Compound & Space group & System & Method & Remark & Result & experiment \\
\hline
trigonal Mn₃NbZn₈ & #156 & P = 15 GPa & LDA & - & theoretical band gap 0.00 eV & - \\
CaHgGe & P63mc & - & PBEsol & - & spectral reflectance at 589 nm 65.48 %; 589 nm refractive index 4.899; imaginary refractive index (589 nm) 4.687; 193 nm refractive index 0.893; imaginary refractive index (193 nm) 1.923 & - \\
tetragonal GdSc₂ZnN & #123 & P = 5 GPa & HSE06 & - & theoretical band gap 0.00 eV & - \\
tetragonal ZrNi₂Si₅ & #139 & - & MACE-MPA-0 (machine-learned potential) & without LO-TO splitting & highest-frequency Γ mode without LO–TO splitting 350 cm⁻¹ & - \\
Na2ThSb2 & P-3m1 & +0.75% shear strain between [1-100] and [11-20] & PBEsol & doubtful & electron effective mass m* 0.50 m₀ & - \\
monoclinic CrTi₂NbN₄ & #8 & collinear up-up-down state & PBEsol & - & a 5.155 Å; b lattice parameter 2.978 Å; c-axis lattice parameter 9.930 Å; crystallographic density D_x 6.561 g/cm^3; average nearest-neighbor distance ⟨d_NN⟩ 2.079 Å & - \\
monoclinic NbAs₂ & #12 & (001) plane strained biaxially by -1.2% & HSE06 & - & mean atomic volume 17.4 Å³ per atom & unstrained NbAs2 (C2/m): volume 18.01 Å³/atom (295 K, diffraction) \\
monoclinic Li₂ZnSiS₂Te₂ & #5 & - & PBEsol & - & bulk modulus B_0 40 GPa & - \\
rhombohedral Cm₃CdO₄ & #166 & - & PBEsol & - & mean atomic volume 14.7 Å³ per atom & - \\
InBN2 & P-6m2 & - & rev-vdW-DF2 & - & mean atomic volume 15.2 Å³ per atom & - \\
orthorhombic LaTlS₂ & #74 & - & SCAN & doubtful: it includes the strain energy of another functional's geometry & formation energy -1.63 eV atom⁻¹ & - \\
C6H5NO2 & P-1 & - & r2SCAN+D3(BJ) & - & mean atomic volume 9.2 Å³ per atom & volume 9.83 Å³/atom (293 K, diffraction) \\
trigonal InGa₃Tl₄Se₈ & #156 & - & r2SCAN+D3(BJ) & doubtful: the gap is so narrow that the bands may be crossed or inverted & theoretical band gap 0.14 eV & - \\
tetragonal Cd₃S₂Se & #115 & - & PBEsol & - & direction-averaged hole mass m_h (harmonic mean) 0.244 m₀ & - \\
tetragonal TiCoNi & #107 & P = 7.5 GPa & PBEsol & - & magnetic moment per atom 0.25 Bohr magnetons per atom & - \\
monoclinic Cr₂CdC & #8 & collinear up-up-down state & r²SCAN & - & near-Fermi-level density of states (DOS, window half-width ≈ 0.4 eV) 0.530 states/eV per atom; spin polarization near E_F -21.85 % & - \\